Calculated properties

We ran PBE on the (11-20) surface plane of Mo3CrN4 in P-6m2, #187 (5.6 Å slab) (remark: doubtful) and found that its specific surface energy is 2.14 J/m2. When TaNbO5 in P-1, #2 is calculated with PBE (remark: doubtful: it includes the strain energy of another functional's geometry), the energy of mixing ΔE_mix (reference states: Nb2O5 and Ta2O5, both in space group C2/c) is 1.602 meV/atom. When the (100) surface plane of YAgTe2 in P-42_1m, #113 (6.9 Å slab) is calculated with LDA, the ionization potential is 5.40 eV. We ran PBEsol on AlIn2Ga3P6 in Cm, #8 and found that its average distance between In and its 4 nearest neighbours is 2.503 Å and its average distance between Al and its 4 nearest neighbours is 2.392 Å. We ran LDA on a 2D sheet of ordered In0.5Ga0.5S in P3m1, #156 (1-layer) (remark: doubtful) and found that its electron affinity (EA) is 4.46 eV. We ran LDA on Ta2O5 in Pbam, #55 and found that its volume per atom is 16.6 A^3/atom. Experiment gives Ta2O5 (Pmmm) a volume of 12.73 Å³/atom (diffraction). We ran PBEsol on O substituting for N (next to 3 Al and 1 Ga) in GaAlN2 in Pmn21 (1 in 16) and found that its total magnetization of the cell is 0.925 μB and its largest on-site spin moment is 0.228 μB. We ran SevenNet-0+D3(BJ) (machine-learned potential) on Mg2CdCl6 in P-31m, #162 and found that its isotropic shear modulus μ (Hill approximation) is 10.22 GPa, its Hill-averaged Young's modulus is 26.07 GPa, its ω_max(Γ) of the simulation cell is 274.8 cm-1, its energy of mixing ΔE_mix (reference states: MgCl2 and CdCl2, both in space group P-3m1) is 4.389 meV/atom and its Hill-averaged Poisson ratio is 0.275. We ran WC+SOC on the (110) surface of zinc-blende GaAs in F-43m (12.2 Å film) and found that its calculated band gap is 0.82 eV. Experiment gives bulk GaAs (sphalerite, F-43m) a band gap of 1.43 eV (at Γ). We ran PBE on the (100) surface plane of Ga2S2Se in Imm2, #44 (3.7 Å slab) and found that its ionization potential is 6.08 eV. We ran PBE+rVV10L on Sb replacing Zn (site 1 of 3) in Mg3Zn3S5Se in P3m1, #156 (on 1 of 12 sublattice sites) (remark: doubtful: it includes the strain energy of another functional's geometry) and found that its energy of substitution is 3.22 eV. When the (10-10) surface plane of VTaC2 in R-3m, #166 (5.3 Å slab) is calculated with LDA, the E_vac − E_F is 4.26 eV. We ran PBE on K2TiF6 in P-3m1, #164 and found that its volume per atom is 15.5 A^3/atom. As measured, it has a volume of 14.63 Å³/atom (diffraction). When the (10-10) surface plane of TiNiGa in P-62m, #189 (17.4 Å slab) is calculated with PW91, the near-Fermi-level density of states (DOS, window half-width ≈ 0.2 eV) is 0.758 states/eV per atom. When a neutral native Te interstitial in alpha-MnTe in P6_3/mmc, #194 (36-atom supercell) is calculated with PBE, the maximum host-atom displacement is 1.016 Å. When ordered In0.5Ga0.5Te in R-3m, #166 is calculated with LDA, the a-axis lattice constant is 4.191 Å, the unit-cell parameter c is 20.62 Å, the crystal density is 6.984 g cm⁻³, the mean NN distance is 2.944 Å and the shortest interatomic distance is 2.919 Å.